Computed values

At the r2SCAN meta-GGA level, hexagonal beryllium molybdate (BeMoO4) in P63 shows a volume of 20 Å³ per atom.

At the r2SCAN meta-GGA level, orthorhombic TlBa2LaCu2O7 in Pmm2 shows a net magnetic moment of 0.0 μB per atom.

According to r2SCAN meta-GGA, monoclinic Cs2PtAu2(CN)6 in C2/m has a formation energy of 0.1 eV per atom.

According to r2SCAN meta-GGA, hexagonal NaMn3Te4 in P63/mmc (remark: the magnetic order is undecided) has a largest atomic moment of 4.34 μB, a magnetisation of 0.00 T, a size of the spin polarisation at Fermi level of 0.0 % and a lead of parallel spins over the best other order of -18 meV per magnetic atom.

According to r²SCAN+rVV10, chalcopyrite NaPN2 in I-42d has a shear modulus of 92 GPa and a Young's modulus of 228 GPa.

At the r2SCAN meta-GGA level, rhombohedral InPF6 in R-3m shows a net magnetic moment of 0.0 μB per atom.

At the GW (G₀W₀@r²SCAN) level, 2H-aluminum nitride shows a theoretical band gap of 6.4 eV. Experimentally, it has a band gap of 6.02 eV.

At the r2SCAN meta-GGA level, tetragonal AcSbTe in P4/nmm shows a density of 7.68 g/cm³, an energy above competing phases of 9 meV/atom, a cohesive energy of 4.26 eV/atom and a states at Fermi level of 0.15 per eV per atom.

According to GGA-PBE, SiC in P-6m2 has a formation energy of -0.1 eV per atom. In experiments on SiC (cubic, beta, F-43m), the formation enthalpy is -65.3 kJ/mol, or -0.338 eV/atom (298.15 K).

At the r2SCAN meta-GGA level, tetragonal Mn2TlSbTe in I4mm shows a largest altermagnetic splitting of 0.39 eV, a mean altermagnetic splitting of 0.163 eV and a lead of the best altermagnetic order over the best other of 3.1 meV per magnetic atom.

At the r²SCAN+rVV10, harmonic level, tetragonal NbReO6 in P4mm shows a lowest optical phonon at Γ (negative if imaginary) by r2SCAN of -119 cm⁻¹, a highest phonon at Γ without the LO shift by r2SCAN of 1026 cm⁻¹, a lowest phonon among the waves that double the cell (negative if imaginary) by r2SCAN of -108 cm⁻¹, a most imaginary phonon (negative, or 0 if there is none) by r2SCAN of -119 cm⁻¹ and a top of the phonon spectrum by r2SCAN of 1067 cm⁻¹.

At the GGA-PBE level, Cs2NaMn3F12 in R-3 shows a volume of 17 Å³ per atom.

At the r2SCAN meta-GGA level, orthorhombic Sc2TiCrC4 in Immm shows a net magnetic moment of 0.0 μB per atom.

According to r²SCAN+D4, C2N4Se2 in C2/m has a net magnetic moment of 0.0 μB per atom.

At the r2SCAN meta-GGA level, tetragonal Na2FeOS in P4/mmm shows a formation energy of -1.1 eV per atom.

At the r²SCAN+U level, cubic LaAc3Fe4O12 in Im-3 shows a theoretical band gap of 2.7 eV.

According to GGA-PBE, Tl2MoO4 in C2 has a volume of 21 Å³ per atom. As measured, Tl2MoO4 (P-3m1) has a volume of 19.68 Å³/atom (350 K, diffraction).

According to GGA-PBE, triclinic Mg5As2O10 in P-1 has a volume of 11 Å³ per atom.

According to GGA-PBE, cubic triuranium silicide (U3Si) in Fm-3m has a net magnetic moment of 0.0 μB per atom.

At the r2SCAN meta-GGA level, monoclinic NH4Cu2F5 in Cc shows a density of 3.40 g/cm³, an energy above competing phases of 11 meV/atom and a cohesive energy of 3.58 eV/atom.

According to GGA-PBE, ilmenite-type ZnMnO3 has a theoretical band gap of 1.4 eV.

According to HSE06 hybrid DFT, tetragonal LiGdCl4 in I41/a has a theoretical band gap of 5.8 eV.

At the r2SCAN meta-GGA level, orthorhombic K3CuO3 in Cmcm shows a volume of 19 Å³ per atom.

At the r²SCAN+rVV10 level, orthorhombic KCu2NbSe4 in Ama2 shows a formation energy of -0.8 eV per atom.